Simulation summary

According to GGA-PBEsol, GaPt3 (R-3m, #166) has a volume of 14.7 Å³/atom. As measured, GaPt3 (P4/mbm) has a volume of 14.76 Å³/atom (diffraction).
At the HSE level, Al4Ag2MoNb (P-4m2, #115) shows a calculated band gap of 0.00 eV.
At the LDA level, chalcopyrite CGSe (I-42d, #122) shows a formation energy of -0.46 eV/atom. Experiment gives it a formation enthalpy of -316.6 kJ/mol.
At the LDA level, AgPtMo6 (Pm-3, #200) shows a density of states within about 0.2 eV of the Fermi level of 0.878 states/eV per atom.